First-principles data

Compound & Space group & Functional & ΔE$_f$ [eV per atom] & lab value \\
\hline
AuPO$_2$ & R$\bar{3}$m & LDA & -0.52 & - \\
AuZn$_3$ & Pm$\bar{3}$m & PBE & -0.12 & AuZn3 (Pm-3n): formation enthalpy -93.8 kJ/mol (298 K) \\
beta-Si$_3$N$_4$ & - & r2SCAN+D4 & -1.39 & formation enthalpy -828 kJ/mol (powder, 298.15 K, fluorine combustion calorimetry) \\
Pb2HfTiS6 & Pmm2 & PET-OMat-S (machine-learned potential) & -0.95 & - \\